PdSe2Br6 [P-1], at 4 GPa
functional: r²SCAN+D3(BJ)
volume: 25.6 Å^3/atom

orthorhombic sodium yttrium lutetium fluoride (NaYLuF<sub>7</sub>) [Amm2, no. 38]
functional: PET-MAD-S 1.6+D3(BJ) (machine-learned potential)
volume: 16.1 Å^3/atom

cubic ordered Ga<sub>0.25</sub>Al<sub>0.75</sub>N [P-43m, no. 215], P = 5 GPa
functional: PET-OMat-S (machine-learned potential)
volume: 10.6 Å^3/atom

CuSc2O [R3m]
functional: r2SCAN meta-GGA
volume: 14.6 Å^3/atom

cubic Mn [Fm-3m, no. 225]
functional: MEAM (force field)
volume: 12.5 Å^3/atom
expt.: Mn (I-43m): volume = 12.20 Å³/atom (diffraction)

beta-BeO, uniaxial strain ε = +1.5% along [100]
functional: r2SCAN meta-GGA
volume: 7.2 Å^3/atom
expt.: unstrained BeO (P42/mnm): volume = 6.97 Å³/atom (diffraction)

monoclinic Be<sub>2</sub>Ge<sub>2</sub>PBi<sub>3</sub> [C2, no. 5]
functional: r²SCAN+D3(BJ)
volume: 24.6 Å^3/atom

trigonal lanthanum indium germanide (LaInGe<sub>2</sub>) [P-3m1, no. 164]
functional: r2SCAN meta-GGA
volume: 25.2 Å^3/atom

monoclinic Ag<sub>2</sub>Y<sub>2</sub>SeS<sub>3</sub> [Cm, no. 8]
functional: HSE06 hybrid DFT
volume: 24.4 Å^3/atom

SrCa3Sb8 [Cm]
functional: HSE06 hybrid DFT
volume: 30.0 Å^3/atom

trigonal BiBaPO<sub>6</sub> [P312, no. 149]
functional: MACE-MPA-0 (machine-learned potential)
volume: 15.4 Å^3/atom

Cd7S2Se2Te3 [R3m]
functional: r2SCAN meta-GGA
volume: 30.4 Å^3/atom

Cu2Sc2SeSTe2 [C2, monoclinic]
functional: HSE06 hybrid DFT
volume: 22.2 Å^3/atom

tetragonal intermetallic Sc<sub>6</sub>CuAuIn<sub>4</sub> [I4/mmm, no. 139]
functional: r²SCAN+D3(BJ)-ATM
volume: 20.7 Å^3/atom

rhombohedral MgCa<sub>2</sub>N<sub>6</sub>C<sub>6</sub>O<sub>6</sub> [R-3, no. 148]
functional: MACE-MPA-0 (machine-learned potential)
volume: 10.4 Å^3/atom

cubic strontium magnesium oxide (SrMg<sub>3</sub>O<sub>4</sub>) [Pm-3m, no. 221]
functional: MACE-MPA-0 (machine-learned potential)
volume: 12.2 Å^3/atom

cubic intermetallic AlPdNiIn [F-43m, no. 216]
functional: HSE06 hybrid DFT
volume: 14.8 Å^3/atom

inverse perovskite InTi<sub>3</sub>N, uniaxial strain ε = +1.5% along [001]
functional: SG4
volume: 14.3 Å^3/atom

monoclinic ordered Bi<sub>2</sub>S<sub>2.5</sub>Te<sub>0.5</sub> [C2/m, no. 12]
functional: HSE06 hybrid DFT
volume: 32.0 Å^3/atom

orthorhombic Zn<sub>4</sub>CdMgSe<sub>2</sub>Te<sub>4</sub> [C222, no. 21]
functional: DFT-LDA
volume: 27.4 Å^3/atom

cubic intermetallic ScAgCuMg [F-43m, no. 216]
functional: r2SCAN meta-GGA
volume: 17.5 Å^3/atom

SnGe3 [R3m]
functional: r2SCAN meta-GGA
volume: 25.9 Å^3/atom

monoclinic tantalum nickel silicide (TaNiSi) [C2/m, no. 12]
functional: DFT (PBEsol)
volume: 13.2 Å^3/atom

monoclinic AlGa<sub>3</sub>InAs<sub>2</sub>Sb<sub>3</sub> [Cm, no. 8], P = 3 GPa
functional: HSE06 hybrid DFT
volume: 26.2 Å^3/atom